Task: estimate the DFT (r2SCAN) result for TaSbSe5 [Cmcm].
Answer: mean density of states in a window of roughly ±0.4 eV centred on E_F 0.374 states/eV per atom

Task: estimate the BKS (force field) result for α-quartz SiO2 [P3221].
Answer: energy difference ΔE vs. the rutile-type polymorph 50.71 meV per atom

In experiments on unstrained YTaO4 (P2/c), the volume is 12.22 Å³/atom (diffraction).
Q: What does DFT (r2SCAN) give for YTaO4 [I-4m2] (under biaxial strain of +2.4% in the (001) plane)?
A: The V/N is 15.0 Å3/atom.

Task: estimate the PET-OMAD-S (machine-learned potential) result for NaPt3Al [P6/mmm] (uniaxial strain ∥ [0001]: +2%).
Answer: strain-induced change in total energy 4.466 meV per atom and axial stress under uniaxial loading (tensile positive) 4.250 GPa

In the lab, GaN (P63mc) shows a static permittivity of 9 (300 K).
Task: estimate the DFT-LDA result for wurtzite GaN [P63mc].
Answer: total (electronic + ionic) dielectric constant 10.0

Measurements on unstrained PbS (Fm-3m) find a band gap of 0.41 eV (bulk).
Task: estimate the DFT-LDA result for rock-salt PbS (under uniaxial strain of +1.5% in the [001] direction, other dimensions fixed) (remark: doubtful: the gap is so narrow that the bands may be crossed or inverted).
Answer: computed VBM–CBM gap 0.09 eV

Task: estimate the DFT (PBEsol) result for Cr2TiS4 [C2/m] (+1% uniaxial strain along [001]).
Answer: distance from sulfur to the furthest atom in its first coordination sphere 2.455 Å and avg. transverse strain ε_T -0.252 %

Q: What does DFT-LDA give for NbC [P-6m2]?
A: The mean density of states in a window of roughly ±0.2 eV centred on E_F is 0.790 states/eV per atom and the mean carrier speed at the Fermi energy is 3.769 10⁵ m/s.